Simulation summary

Compound & Symmetry & Method & Result & experiment \\
\hline
orthorhombic sodium fluoborate & - & r²SCAN0 & a-axis lattice constant 6.742 Å; unit-cell parameter b 6.069 Å; unit-cell parameter c 6.727 Å & a = 6.842, b = 6.272, c = 6.795 Å (293 K, synchrotron powder XRD, on the paper's own axes) \\
Li2PbGeS4 & No. 121 & vdW-DF-cx & a-axis lattice constant 6.533 Å; unit-cell parameter c 7.687 Å & a = 6.522, c = 7.76 Å \\